First-principles data

## GaAl3As4 (Cm), +3% shear deformation between [001] and [010]
LDA results
remark: without LO-TO splitting
top optical phonon: 380 cm-1

## scheelite SrWO4, external pressure of 4 GPa
PET-OMAD-S (machine-learned potential) results
remark: without LO-TO splitting
top optical phonon: 918 cm-1
lab value: SrWO4 (I41/a) at ambient pressure: highest zone-centre phonon = 921 cm⁻¹ (room-temperature Raman scattering)

## Mg2CdZnO4 (P4/mmm), -3% equibiaxial strain in (001)
SevenNet-l3i5 (machine-learned potential) results
remark: without LO-TO splitting
top optical phonon: 617 cm-1

## TiSi (Fm-3m)
r2SCAN results
remark: without LO-TO splitting
top optical phonon: 401 cm-1

## InGaN2 (P3m1)
LDA results
remark: without LO-TO splitting
top optical phonon: 662 cm-1

## CsGaF4 (I-4m2)
r2SCAN results
remark: without LO-TO splitting
top optical phonon: 624 cm-1

## La5Pb3 (P63/mcm)
r2SCAN results
remark: without LO-TO splitting
top optical phonon: 122 cm-1

## Cd2STe (P3m1)
PBE+D3 results
remark: without LO-TO splitting
top optical phonon: 253 cm-1

## MgHg2PAs (P3m1)
LDA results
remark: without LO-TO splitting
top optical phonon: 210 cm-1

## HfZrO4 (Cmmm), -2% biaxial strain in the (001) plane
PBEsol results
remark: without LO-TO splitting
top optical phonon: 820 cm-1

## GaInAs2 (P3m1), on the lattice of GaInP2
LDA results
remark: without LO-TO splitting
top optical phonon: 298 cm-1

## HfWTi3C5 (R3m)
PET-OMAD-S (machine-learned potential) results
remark: without LO-TO splitting
top optical phonon: 712 cm-1

## Hf3SnO8 (P-43m)
PBEsol results
remark: without LO-TO splitting
top optical phonon: 713 cm-1

## elpasolite Na2LiAlH6, [110] axis strained uniaxially by -1%
PBEsol results
remark: without LO-TO splitting
top optical phonon: 1655 cm-1

## NiBr2, sheet
PBEsol results
remark: without LO-TO splitting
top optical phonon: 214 cm-1

## YGaAl2N4 (Cm)
MACE-MPA-0 (machine-learned potential) results
remark: without LO-TO splitting
top optical phonon: 690 cm-1

## InAuP2 (P-4m2), in the unit cell of InGaP2
PW91 results
remark: without LO-TO splitting
top optical phonon: 299 cm-1

## Hf4VCN4 (R3m)
SevenNet-l3i5 (machine-learned potential) results
remark: without LO-TO splitting
top optical phonon: 618 cm-1

## NaNbS2 (P63/mmc), -3.6% biaxial strain in (10-10), no Poisson relaxation
PET-MAD-S 1.6 (machine-learned potential) results
remark: without LO-TO splitting
top optical phonon: 435 cm-1

## Mn3CoPdNi (P4mm)
PET-OMat-S (machine-learned potential) results
remark: without LO-TO splitting
top optical phonon: 269 cm-1

## YSc4InN6 (Cm)
PET-OMAD-S (machine-learned potential) results
remark: without LO-TO splitting
top optical phonon: 637 cm-1

## In4PAs2Sb (P3m1)
r2SCAN results
remark: without LO-TO splitting
top optical phonon: 305 cm-1

## InAlS3 (P63/mmc)
PBE+D3(BJ) results
remark: without LO-TO splitting
top optical phonon: 447 cm-1

## NbW2MoS8 (P-6m2)
GFN1-xTB (tight binding) results
remark: without LO-TO splitting
top optical phonon: 441 cm-1

## 2H-WSSe, +1.5% shear deformation between [1-100] and [11-20]
GFN1-xTB (tight binding) results
remark: without LO-TO splitting
top optical phonon: 419 cm-1
lab value: WSSe (Janus 2H-type monolayer, P3m1): highest zone-centre phonon = 423 cm⁻¹ (monolayer, 10 K, Raman)

## Hf3Zr2N5 (Immm)
PET-OMAD-S (machine-learned potential) results
remark: without LO-TO splitting
top optical phonon: 561 cm-1

## LiAlS2 (P3m1), +3% biaxial strain in the (0001) plane
WC results
remark: without LO-TO splitting
top optical phonon: 546 cm-1

## CsAu (Pm-3m), in the unit cell of RbAu
r2SCAN results
remark: without LO-TO splitting
top optical phonon: 76 cm-1

## InCuP2O6 (C2)
MACE-MPA-0+D3(BJ) (machine-learned potential) results
remark: without LO-TO splitting
top optical phonon: 1006 cm-1

## HfNbN2 (P4/mmm)
MACE-MPA-0 (machine-learned potential) results
remark: without LO-TO splitting
top optical phonon: 449 cm-1

## Ca2AsVO6 (I4/m)
PET-OMat-S (machine-learned potential) results
remark: without LO-TO splitting
top optical phonon: 712 cm-1

## Sr2ZrNbO6 (P4/m)
MACE-MPA-0 (machine-learned potential) results
remark: without LO-TO splitting
top optical phonon: 621 cm-1